Simulation summary

crystal, space group, system, observed, theory, remark, result
rhombohedral cesium lead fluoride, -, -, volume 21.84 Å³/atom (diffraction), vdW-DF-cx, -, volume per atom 22.2 Å³/atom
GaAl7N8, Cm, -, -, mBJ, -, harmonic mean of the directional hole effective masses 0.843 m₀
YAl3N4, "P3m1, No. 156", -, -, SevenNet-0 (machine-learned potential), -, ΔEf -1.27 eV per atom
TaCoNi2Al2, "Amm2, No. 38", -, -, PBEsol, -, ΔEf -0.43 eV per atom
In4NPSb2, "R3m, No. 160", -, -, PBEsol, -, mass per unit volume 5.760 g cm⁻³; average nearest-neighbor distance ⟨dNN⟩ 2.506 Å; lattice parameter along the a axis 4.196 Å; unit-cell parameter c 42.42 Å; mean radius of the first coordination shell around the indium site 2.581 Å
cubic BaF2, Fm-3m, +0.8% uniaxial strain along [111], "unstrained BaF2 (fluorite, Fm-3m): highest zone-centre phonon 240.9 cm⁻¹ (single crystal, 300 K, Raman spectroscopy)", PBE, without LO-TO splitting, top zone-centre optical mode 230 cm⁻¹
SrSnZr2O6, "P4/mmm, No. 123", -, -, PBEsol, -, volume per atom 14.0 Å³/atom
lithium arsenide, "P63/mmc, No. 194", -, -, PET-OMAD-S (machine-learned potential), -, C44 19.99 GPa; Voigt-Reuss-Hill Poisson ratio ν_VRH 0.163; polycrystalline longitudinal sound velocity 5.431 km/s; transverse wave speed cT in a polycrystalline solid 3.448 km/s; ΘD (elastic) 450.4 K
Hf3CN2, "P21/m, No. 11", "biaxial ε∥ = -2%, (001) plane", -, r2SCAN, -, D(E) averaged from about 0.4 eV below to about 0.4 eV above EF 0.242 states/eV per atom; E_strain 17.44 meV/atom; mean in-plane stress σ∥ (positive = tensile) -11.79 GPa
SnSi2CGe2, Imm2, -, -, TPSS, -, ΔEf 0.35 eV per atom
ordered Si2.5Ge0.5C2, "I-4, No. 82", "biaxial ε∥ = +1%, (001) plane", -, PET-OMAD-S+D3(BJ) (machine-learned potential), without LO-TO splitting, top zone-centre optical mode 768 cm⁻¹
Sc3InBN5, "R3m, No. 160", -, -, SevenNet-0 (machine-learned potential), -, ΔEf -0.77 eV per atom
Mg3CTe, "Pm-3m, No. 221", "biaxial ε∥ = +1.6%, (001) plane", -, PET-OMat-S (machine-learned potential), -, volume per atom 18.5 Å³/atom
PbSrPt2O6, "P-6m2, No. 187", -, -, LDA, doubtful: it includes the strain energy of another functional's geometry, ΔEf -1.31 eV per atom
parascandolaite (potassium magnesium fluoride), -, -1.5% uniaxial strain parallel to [110], -, HSE06@PBE, -, calculated Eg (direct) 9.862 eV
Na2ZnTaO4, "P-6m2, No. 187", -, -, r2SCAN, -, volume per atom 13.7 Å³/atom